Simulation summary

DFT (PBE) predicts that rock-salt PbSe in Fm-3m (at 4 GPa) has a G_VRH of 31.56 GPa, an E_VRH of 81.32 GPa, a c11 of 161.0 GPa, a c12 of 15.49 GPa and a c44 of 16.63 GPa. Experiment gives PbSe (Fm-3m) at ambient pressure a shear modulus of 25.3 GPa (300 K, from measured sound speeds, ultrasonic pulse-echo), a C11 of 123.7 GPa (300 K) and a C44 of 15.91 GPa (298 K). Experiment gives PbSe (cubic, Fm-3m) at ambient pressure a C12 of 19 GPa. Experiment gives PbSe (rock salt, Fm-3m) at ambient pressure a Young's modulus of 65.2 GPa (ultrasonic sound velocity).

WC predicts that rhombohedral AlIn3N4 in R-3m (remark: doubtful) has a reciprocal of the direction-averaged inverse hole effective mass of 0.627 m_e.

PET-OMat-S (machine-learned potential) gives TiTaRu2 in P4/mmm (remark: without LO-TO splitting) a highest-frequency Γ mode without LO–TO splitting of 270 cm^-1.

DFT (LDA) gives tetragonal rutile SnO2 ((001) plane strained biaxially by -2.4%) an effective mass of electrons of 0.19 m_e. In the lab, unstrained SnO2 (P42/mnm) shows an electron mass of 0.3 m_e (density-of-states).

GFN1-xTB (tight binding) predicts that B3 BeTe (+2% strain along [111], no Poisson relaxation) has a strain energy E_s of 4.926 meV per atom and a uniaxial stress (tension positive) of 3.622 GPa.

DFT (LDA) predicts that rock salt HfN has a c44 of 127.1 GPa, a Voigt-Reuss-Hill Poisson ratio ν_VRH of 0.259, a longitudinal sound velocity v_l (polycrystalline) of 6.166 km/s, a polycrystalline shear wave velocity of 3.515 km/s and a Debye characteristic temperature from elastic data of 521.0 K. Experiment gives it a C44 of 150 GPa (rock salt), a Poisson's ratio of 0.25 (cubic) and a Debye temperature of 421 K (B1, calorimetric, computed per mole of metal atoms, not per mole of all atoms, low-temperature specific heat).

DFT (PBEsol) predicts that HfTaC2 in P4/nmm (2 + 2 superlattice) has a resistivity ρ at 300 K of 23.7 μΩ·cm.

PET-OMAD-S (machine-learned potential) gives cubic V3Ta in Fm-3m a heat of formation of 0.04 eV per atom.